First-principles data

Ge2HfTiO6 [R3m, rhombohedral], neutral vacant Ge site (site 1 of 2), 40-atom simulation cell, with respect to the elemental phases; LAK (remark: doubtful: it includes the strain energy of another functional's geometry); formation enthalpy 2.82 eV
ZnRhF6 [R-3, rhombohedral]; PBEsol; calculated band gap 0.00 eV
SrMg2Ag4 [I4/mmm]; PET-OMAD-S (machine-learned potential) (remark: without LO-TO splitting); highest Γ-point phonon frequency 351 cm⁻¹
SrO2 [Immm]; r2SCAN; atomic volume 15.3 Å^3/atom [experimental value: SrO2 (I4/mmm): volume 13.76 Å³/atom (diffraction)]
Sr2Sn, thin film exposing the (001) face, ~10 Å thick, outermost Sr replaced by Ca; HSE06; calculated minimum direct band gap 0.597 eV
K4Re2OCl10 [Fmmm], Tc substituting for Re, 1 in 4; PBEsol (remark: not the ground state); cell parameter a 9.882 Å; b-axis lattice constant 9.900 Å; c 17.64 Å; mean shortest interatomic distance from the doping site 1.852 Å; relative change in volume per atom 0.003 %
FrRb2Br3 [P-3m1, trigonal]; SG4; conduction-band effective mass 0.37 m₀
K4NiPdTe4 [C2/m]; HSE12 (remark: doubtful: it includes the strain energy of another functional's geometry); excess enthalpy over a mechanical mixture of Immm K2PdTe2 and Immm K2NiTe2 -2.499 meV per atom
Sr3Au2Sn4 [C2/m, monoclinic]; PBEsol; average distance from Sn to its 3 nearest neighbors 2.847 Å
Ca2RhIn3 [P63/mmc, hexagonal]; PBEsol; atomic volume 22.7 Å^3/atom
Sn3Ge2Se10 [P-1], neutral Ge-on-Sn antisite (site 2 of 2), 30-atom cell, from the pure elements; MACE-MPA-0 (machine-learned potential) (remark: doubtful: it includes the strain energy of another functional's geometry); formation enthalpy 0.62 eV
YPd2Si2 [I4/mmm, tetragonal], (100) face, film 12.3 angstroms in thickness; r2SCAN; WF 4.36 eV
VZrCN [R-3m], (11-20) surface, 4.6 Å film; HSE06; WF 3.32 eV
K2TiO3 [Cmcm, orthorhombic], vanadium incorporated on the Ti sublattice, sublattice concentration 1/6; r2SCAN+D3(BJ)-ATM (remark: doubtful: it includes the strain energy of another functional's geometry); substitution energy 1.93 eV
Ca6Au5Cu [Cmmm], neutral Ca-on-Au antisite (site 1 of 3), 36-atom cell; r2SCAN; mean density of states in a window of roughly ±0.4 eV centred on EF 0.616 states/eV per atom
HfTaSe2Te2 [P2/m, monoclinic]; rVV10; bulk modulus B 35 GPa
NpO2 [Fm-3m], (110) surface, 5.6 Å film; PBEsol; net magnetic moment μ 1.00 μB/atom
InPd4Sb3 [Imm2, orthorhombic], (010) face, film 11.2 angstroms in thickness; HSE06 (remark: doubtful: the cells may differ in a second way, such as a distortion that only some of them made, so their differences needn't come from the stated change); WF 5.05 eV
Ti2Nb2C3N [R-3m, rhombohedral], Hf incorporated on the Ti sublattice, sublattice concentration 1/8; vdW-DF3-opt1; mean density of states in a window of roughly ±0.4 eV centred on EF 0.346 states/eV per atom
In8Te2Se3S3 [Cm, monoclinic]; r2SCAN+D3(BJ); hole effective mass (harmonic mean over directions) 0.265 m₀
B2 ScPt [Pm-3m, cubic], (110) face, film 11.5 angstroms in thickness; r2SCAN+SOC (remark: doubtful: it includes the strain energy of another functional's geometry); surface energy σ 1.24 J/m2
Ti3VSi8 [C2], Bi substituting for Si (site 5 of 6), 1 in 24; PBEsol; substitution energy 3.24 eV
InAl5PAs5 [Cm, monoclinic]; PBEsol; ΔEf -0.40 eV per atom
Pd7SnSb2 [Fmmm, orthorhombic], Ge incorporated on the Sb sublattice, sublattice concentration 1/6; PBEsol; substitution energy -0.21 eV
Mn5Ga6 [Immm, orthorhombic], (001) face, film 5.9 angstroms in thickness; HSE06; WF 4.21 eV
Hf2ZrNbN3 [R3m, rhombohedral]; PBEsol (remark: without LO-TO splitting); highest Γ-point phonon frequency 581 cm⁻¹
FeCo3Ni12 [P4/mmm, tetragonal]; PET-OMat-S (machine-learned potential); ΔEf -0.01 eV per atom
NiAuAgIn2 [P3m1, trigonal]; PBEsol; bulk modulus B 105 GPa
OsCl4 [Cmmm, orthorhombic], Sb incorporated on the Os sublattice, sublattice concentration 1/6; r2SCAN+D3(BJ) (remark: doubtful); cell spin magnetic moment 3 μ_B
V6WMo [Amm2], neutral Mo vacancy, 32-atom cell, from the pure elements; MACE-MPA-0 (machine-learned potential); formation enthalpy 3.34 eV
ZrAg5 [P4/mmm, tetragonal], (110) face, film 8.3 angstroms in thickness; r2SCAN; WF 3.95 eV
Mg2CdZnS4 [Cm, monoclinic], (010) face, film 8.0 angstroms in thickness; PBEsol; calculated minimum direct band gap 2.674 eV